First-principles data

Cs3AuBr2 [I4/mmm], on the lattice of Cs3AuI2 by DSH => computed minimum direct energy gap 4.736 eV
GaAl5N5Sb [R3] by hybrid DFT (HSE06) => computed minimum direct energy gap 1.830 eV
aluminium sulphide (Al2S3) [Pbcn], on the lattice of Ga2S3 by hybrid DFT (HSE06) => computed minimum direct energy gap 3.682 eV [experiment: unstrained Al2S3 (P61): band gap = 4.1 eV]
Pb3SnS4 [R-3m], at 2 GPa by evGW@r2SCAN => computed minimum direct energy gap 0.335 eV
NaZnSeH [R-3m], +1.5% biaxial strain in the (11-20) plane by hybrid DFT (HSE06) => computed minimum direct energy gap 3.271 eV
ordered Mg0.5Zn0.5O [R3m], at 6 GPa by hybrid DFT (HSE06) => computed minimum direct energy gap 3.394 eV [experiment: Mg0.5Zn0.5O (alloy, P63mc): band gap = 4.5 eV (film)]
LiCdSb [P63mc] by DFT (r2SCAN) => computed minimum direct energy gap 0.517 eV
SrPbCdO2ICl [Cm] by mBJ => computed minimum direct energy gap 3.924 eV
AlPS3Se [P1], +0.8% biaxial strain in the (001) plane by PBEsol0 => computed minimum direct energy gap 3.897 eV
Sc2AlN3 [I4/mmm], +1.5% uniaxial strain along [001] by SCAN => computed minimum direct energy gap 0.796 eV
Mg2SSe [R-3m], at 5 GPa by hybrid DFT (HSE06) => computed minimum direct energy gap 3.900 eV
NaLiTe [P4/nmm] by DFT (LDA) => computed minimum direct energy gap 2.374 eV
Tl3In2I5 [C2/m] by HSEsol => computed minimum direct energy gap 2.226 eV
polonium(IV) oxide (PoO2) [Fm-3m], +1% biaxial strain in the (001) plane by hybrid DFT (HSE06) => computed minimum direct energy gap 4.025 eV, E_strain 3.453 meV/atom, mean in-plane stress σ∥ (positive = tensile) 4.104 GPa
Ba3As2P4N8O6 [P-1] by TM => computed minimum direct energy gap 3.730 eV
ordered Hg0.8Zn0.2S0.8Se0.2 [R3m], on the lattice of Cd4ZnS4Se by hybrid DFT (HSE06) => computed minimum direct energy gap 0.710 eV